Simulation summary

formula	symmetry	system	experimental value	theory	remark	formation enthalpy [eV atom⁻¹]
Rb2PdH4	I4/mmm	-	-	DFT (PBEsol)	-	-0.31
Ba₄Si₂Te₇S	Pm	-	-	SCAN	doubtful: it includes the strain energy of another functional's geometry	-1.31
La₂ScZn	P4mm	-	-	r2SCAN meta-GGA	-	-0.15
Ta₂W₂MoS₁₀	Cm	nanosheet, 1-layer slab	-	rVV10	-	-0.93
CaLa₂HfO₆	P2₁/c	-	-	BEEF-vdW	doubtful: it includes the strain energy of another functional's geometry	-3.51
BiSb₃Se₂Te₄	Pm	-	-	PET-OMAD-S+D3(BJ) (machine-learned potential)	-	-0.21
Ta₂NiRh₃	C2	-	-	MACE-MPA-0 (machine-learned potential)	-	-0.42
Ti₄TaRu₃Al₂	P4mm	-	-	DFT (PBEsol)	-	-0.48
PtCoNiCuRu₄	I4mm	-	-	r2SCAN meta-GGA	doubtful	0.21
Ba₂AgCuO₄	P4/mmm	-	-	SevenNet-0 (machine-learned potential)	-	-1.57
ZrWN2	P-6	-	-	DFT (PBEsol)	-	-1.19
Sr₅CaSe₆	P6̄2m	-	-	r2SCAN meta-GGA	-	-2.23
Sc₆MnAs₂	P6̄2m	-	-	DFT-LDA	doubtful: it includes the strain energy of another functional's geometry	-0.75
RuCuAl₄	P4/mmm	-	-	PET-OMAD-S (machine-learned potential)	-	-0.21
HfTi₃Se₈	P1	-	-	MS0	doubtful: it includes the strain energy of another functional's geometry	-1.02
Ni₄Al	I4/m	-	-	r2SCAN meta-GGA	-	-0.28
IrAsTe	Pmn21	-	-	DFT-LDA	doubtful: it includes the strain energy of another functional's geometry	-0.42
ZnReF6	R-3	-	-	r2SCAN meta-GGA	-	-2.43
MnVSb2O8	Cmmm	-	-	SOGGA	doubtful: it includes the strain energy of another functional's geometry	-1.70
Sc3NiCu2	Cmmm	-	-	HSE06 hybrid DFT	doubtful: it includes the strain energy of another functional's geometry	-0.35
CuAlSeTe	Cc	-	-	HSE06 hybrid DFT	doubtful: it includes the strain energy of another functional's geometry	-0.65
Pd₈AuSn₂	C2/m	-	-	HSE06 hybrid DFT	doubtful: it includes the strain energy of another functional's geometry	-0.50
Ba₉Bi₂AsO₃	P3̄m1	-	-	DFT (PBEsol)	-	-1.58
Cs₄RhO₄	C2/m	-	-	r2SCAN meta-GGA	-	-1.31
YSc₄N₅	C2/m	-	-	r2SCAN meta-GGA	-	-2.14
Cs₂Ni₃S₄	Fmmm	-	-	SevenNet-0+D3(BJ) (machine-learned potential)	-	-0.82
Ta₂W₂O₁₁	R3̄m	nanosheet, 1-layer slab	-	r2SCAN+D3(BJ)	-	-2.57
Mn₆Co₅Ge	Cmmm	-	-	PET-OMat-S (machine-learned potential)	-	-0.09
Mg5STe2Se2	Cm	-	-	SCAN	doubtful: it includes the strain energy of another functional's geometry	-1.28
Y₂VO₅	C2/c	-	-	AM05	doubtful: it includes the strain energy of another functional's geometry	-3.16
niobium diboride	P6₃/mmc	-	NbB2 (P6/mmm): formation enthalpy -181 kJ/mol, or -0.625 eV/atom (298 K, direct synthesis calorimetry)	PET-OMAD-S (machine-learned potential)	-	-0.70
Zr₈Ni₂AlGa	P422	-	-	DFT-LDA	doubtful: it includes the strain energy of another functional's geometry	-0.34